According to HSE06+D3(BJ), SiCl₂F₃I (space group No. 64) (at 0.5 gigapascals) has a volume of 21.7 Å³ per atom.

According to DFT-HSE06, YbTlO₂ (space group No. 166) has a volume of 16.1 Å³ per atom.

According to DFT-PBEsol, Sr₃SiO (space group No. 62) ((001) in-plane biaxial strain of +2.4%) has a volume of 25.7 Å³ per atom. As measured, unstrained Sr3SiO (Pnma) has a volume of 25.54 Å³/atom (diffraction).

At the AM05 level, gamma′-Co₄N ((001) in-plane biaxial strain of +0.75%) shows a volume of 9.9 Å³ per atom.

According to DFT-PBEsol, SrCu2O2 (space group I41/amd) has a volume of 14.3 Å³ per atom.

At the DFT-PBEsol level, V₂NiMnO₇ (space group No. 5) (-3% axial strain in the [001] direction) (remark: not the ground state) shows a volume of 11.6 Å³ per atom.

According to GFN1-xTB (tight binding), Pb3CdTe4 (space group R-3m) (+2.4% biaxial strain in the (0001) plane) has a volume of 30.2 Å³ per atom.

According to DFT-r2SCAN, A15 AuV₃ ((111) in-plane biaxial strain of +1.5%) has a volume of 14.4 Å³ per atom. In experiments on unstrained AuV3 (Pm-3m), the volume is 15.57 Å³/atom (diffraction).

According to DFT-PBEsol, β-W-type InNb₃ ((001) in-plane biaxial strain of +1%) has a volume of 18.3 Å³ per atom. In the lab, unstrained InNb3 (Pm-3n) shows a volume of 18.64 Å³/atom (diffraction).

According to DFT-PBEsol, CoIrCaSi₂ (space group No. 22) (I4̄m2-type ordering) has a volume of 15.6 Å³ per atom.

At the rVV10 level, tetragonal SnO shows a volume of 18.7 Å³ per atom. In experiments on SnO (P4/nmm), the volume is 17.48 Å³/atom (diffraction).

At the DFT-r2SCAN level, V (space group No. 223) shows a volume of 13.6 Å³ per atom. Experimentally, V (Im-3m) has a volume of 13.82 Å³/atom (diffraction).

At the PET-OMAD-S (machine-learned potential) level, Zr₇Hf₂C₆ (space group No. 1) shows a volume of 15.2 Å³ per atom.

According to WC, cubic perovskite NbNaO₃ (at 4 gigapascals) has a volume of 12.1 Å³ per atom. Experimentally, NbNaO3 (Pm-3m) at ambient pressure has a volume of 12.24 Å³/atom (diffraction).

According to DFT-HSE06, Zr2TiCo2Si3 (space group Cmc21) has a volume of 14.6 Å³ per atom.

According to PET-OMat-S (machine-learned potential), MoRuSi (space group Pnma) has a volume of 14.1 Å³ per atom.

According to DFT (LDA), anatase-type ZrO2 (space group I41/amd) has a volume of 13.7 Å³ per atom. When ZrO2 (P21/c) is measured, the volume is 11.88 Å³/atom (diffraction).

At the DFT-PBEsol level, InNbF₃ (space group No. 221) shows a volume of 15.4 Å³ per atom.

At the r²SCAN+rVV10 level, PtNbSe₂Te₂ (space group No. 164) shows a volume of 24.5 Å³ per atom.

At the DFT-PBEsol level, Lu2NiIrAl4 (space group Amm2) (+3% biaxial strain in the (010) plane) shows a volume of 17.7 Å³ per atom.

At the DFT-r2SCAN level, Al₂Ni₅Co (space group No. 139) shows a volume of 11.1 Å³ per atom.

According to DFT-HSE06, URh2Ge2 (space group Fmmm) has a volume of 17.6 Å³ per atom.

According to DFT-r2SCAN, SnTlCsF₆ (space group No. 149) has a volume of 23.1 Å³ per atom.

At the DFT-PBEsol level, Ni₄Co₅WMo₂ (space group No. 25) (at 6 gigapascals) shows a volume of 11.1 Å³ per atom.

At the DFT (LDA) level, Y2HfIr3 (space group P4/mmm) shows a volume of 18.2 Å³ per atom.

At the DFT (LDA) level, PbHgSeTe (space group No. 160) shows a volume of 34.5 Å³ per atom.

According to BEEF-vdW, Zn₂HgBeTe₄ (space group No. 160) has a volume of 30.1 Å³ per atom.

According to DFT-r2SCAN, NbRu3 (space group I4/mmm) (-1.2% uniaxial strain along [001]) has a volume of 14.5 Å³ per atom.

At the r²SCAN+rVV10 level, NTe (space group No. 63) (unrelaxed symmetry: Cmcm) shows a volume of 18.8 Å³ per atom.

At the OFR2 level, Ac₂O₃ (space group No. 164) ((0001) in-plane biaxial strain of -3%) shows a volume of 17.5 Å³ per atom. As measured, unstrained Ac2O3 (P-3m1) has a volume of 18.16 Å³/atom (diffraction).

According to DFT-PBEsol, RuNb₁₁ (space group No. 71) has a volume of 17.0 Å³ per atom.

According to DFT-r2SCAN, V₂MgO₄ (space group No. 141) (at 2.5 gigapascals) has a volume of 10.4 Å³ per atom. As measured, V2MgO4 (Fd-3m) at ambient pressure has a volume of 10.66 Å³/atom (diffraction).